DFT results

We ran LDA on an atomically thin sheet of O3 S2 Se1 Ti1 Zr1 (remark: doubtful: it includes the strain energy of another functional's geometry) and found that its E$_{mix}$ (reference: ZrTiSeS$_{5}$ and ZrTiSeO$_{5}$ sheets of the same type) is 182.3 meV/atom.
When an atomically thin sheet of alpha-stannous selenide (3-layer) is calculated with rev-vdW-DF2, the ionization energy is 4.56 eV. As measured, SnSe (orthorhombic (GeS-type, Pnma)) has an ionisation energy of 4.92 eV ((100) face, XPS secondary cut-off).
We ran PBE+D3 on a sheet of BiSbTe3 in R3m (3 layers) and found that its directional harmonic mean hole mass ⟨1/m$_{h}$*⟩⁻¹ is 0.317 m₀.
We ran HSEsol on the (11$\bar{2}$0) facet of rhombohedral Al1 As1 In1 Sb1 in R3m (6.5-Å-thick slab) and found that its computed smallest valence-to-conduction band gap at the same k-point is 0.936 eV.
We ran PET-OMat-S (machine-learned potential) on the (110) facet of chalcopyrite zinc tin diphosphide (4.0-Å-thick slab) and found that its surface energy σ is 0.57 J m-2.
When the (101) facet of tetragonal bismuth oxysulphide in I4/mmm (11.1-Å-thick slab) is calculated with r²SCAN (remark: doubtful: it includes the strain energy of another functional's geometry), the surface energy σ is 0.43 J m-2.
We ran r²SCAN on N substituting for C (site 5 of 8) in SnSi7C8 in Cm (6.25% N) and found that its computed largest gap near E$_{F}$ is 1.486 eV and its computed energy gap between occupied and unoccupied states is 0.000 eV.
We ran PET-OMat-S (machine-learned potential) on monoclinic As3 Co8 P1 in Pm and found that its formation enthalpy is -0.23 eV per atom.